Computed values

formula	symmetry	system	theory	remark	result	experimental value
rammelsbergite (As2Ni)	-	(100)-oriented surface, 11.7 Å thick film	DFT (r2SCAN)	-	electronic DOS in a window of about ±0.2 eV centered on the Fermi energy 0.291 states/eV per atom	-
C15 ZrV2	Fd-3m	Sc substituting for Zr, 1 in 8	SCAN	doubtful: it includes the strain energy of another functional's geometry	substitution energy E_sub 0.78 eV	-
GaInO3	R3c, no. 161	Cd_{In} center, 25% Cd doping	DFT (PBEsol)	-	cell parameter a 5.280 angstrom; c-axis lattice parameter 13.83 angstrom; mean distance between the dopant and its 6 nearest neighbours 2.259 angstrom; change in average atomic volume 0.592 %	-
In2PSb	P3m1, no. 156	-	SevenNet-0 (machine-learned potential)	-	average volume per atom 31.4 Å³/atom	-
C	Fmmm	neutral C vacancy, 24-atom cell	SCC-DFTB+LJ (tight binding)	doubtful: the moment doesn't fit the electron count, so bands are partly filled on this k-mesh	net μ_spin per cell 1.538 μB; largest single-site spin moment (m_max) 0.503 μB	-
O2Ti-II (100) surface	-	9.1 Å thick film	DFT (PBE)	-	ionization energy 7.77 eV	O2Ti (anatase, I41/amd): ionisation energy = 7.3 eV (valence band maximum relative to vacuum)
Tl2Ga2SeTe3	Pma2	-	DFT (r2SCAN)	-	electron effective mass 0.15 m_0	-
TaNbN2	P-6	O substituting for N, 1 in 18	DFT (PBEsol)	-	cell parameter a 5.187 angstrom; c-axis lattice parameter 5.802 angstrom; mean distance between the dopant and its 5 nearest neighbours 2.165 angstrom; change in average atomic volume 0.115 %	-
Al4Co3Ni	Im-3m, no. 229	-	DFT (LDA)	doubtful	E_mix (ref. CoAl and NiAl, both Pm-3m) 16.21 meV/atom	-
CCo2	Pnnm, no. 58	-	DFT (LDA)	-	average volume per atom 8.6 Å³/atom	volume = 9.38 Å³/atom (diffraction)
O10Ta3V	Amm2, no. 38	N_{O} center (site 2 of 6), 10% N doping	DFT (PBEsol)	-	cell parameter a 7.157 angstrom; b 7.071 angstrom; c-axis lattice parameter 9.405 angstrom; mean distance between the dopant and its 2 nearest neighbours 1.962 angstrom; change in average atomic volume 3.948 %	-
wurtzite CdS	P63mc	(10-10) surface, 7.2 Å film	DFT (PBE)	-	electron affinity (EA) 4.22 eV	CdS (P63mc): electron affinity = 4.8 eV (single crystal, photoemission)
AgAlCu	C2/m, no. 12	-	PET-OMat-S (machine-learned potential)	-	enthalpy of formation -0.06 eV atom⁻¹	-
Au5CuNi6	Pmm2, no. 25	-	DFT (r2SCAN)	doubtful: it includes the strain energy of another functional's geometry	enthalpy of formation 0.22 eV atom⁻¹	-
AlAs4GaIn2	Cm, no. 8	-	HSE03	-	calculated bandgap 0.78 eV	-
BiGe2SbTe5	Cm, no. 8	-	DFT (r2SCAN)	doubtful: the cell's symmetry or starting geometry may have kept it from a lower structure	calculated bandgap 0.29 eV	-
In2AlSb3	I-4m2	(100) surface, 4.5 Å film	DFT (PBEsol)	-	mean nearest-neighbour distance 2.714 angstrom; vertical distance between the film's topmost and bottommost nuclei 3.650 angstrom; shortest interatomic distance 2.625 angstrom	-
Mg4GeSiO8	P3m1	neutral Mg vacancy (site 2 of 2), 28-atom cell	DFT (PBE)	-	mean outward relaxation of the nearest neighbours around the defect 0.076 angstrom; largest host-atom relaxation distance 0.084 angstrom	-
FeCoNi6	P4/mmm	neutral Ni vacancy (next to 2 Co, 2 Fe and 8 Ni), 32-atom cell	DFT (PBEsol)	-	mean outward relaxation of the nearest neighbours around the defect -0.029 angstrom; largest host-atom relaxation distance 0.072 angstrom	-
GeSi3	P3m1, no. 156	neutral V_{Ge} center, calculated in a cell of 36 atoms	DFT (r2SCAN)	-	mean outward relaxation of the nearest neighbours around the defect -0.159 angstrom; largest host-atom relaxation distance 0.218 angstrom	-
MoRu5	P-6m2, no. 187	Co_{Ru} center (site 3 of 3), 20% Co doping	DFT (LDA)	-	cell parameter a 2.673 angstrom; c-axis lattice parameter 12.57 angstrom; mean distance between the dopant and its 12 nearest neighbours 2.587 angstrom; change in average atomic volume -3.324 %	-
Ge2PbSi2Sn	Cm, no. 8	-	DFT (r2SCAN)	-	density 5.554 g/cc; mean nearest-neighbour distance 2.481 angstrom; cell parameter a 13.91 angstrom; b 4.196 angstrom; c-axis lattice parameter 11.97 angstrom; angle β between the conventional lattice vectors a and c 115.5 degrees	-
CMoW (11-20) surface	P3m1, no. 156	6.1 Å thick film	WC	doubtful: it includes the strain energy of another functional's geometry	surface energy 3.57 J/m^2	-
Ga2InO6Sc	Cm, no. 8	-	DFT (PBEsol)	doubtful: it includes the strain energy of another functional's geometry	enthalpy of formation -2.23 eV atom⁻¹	-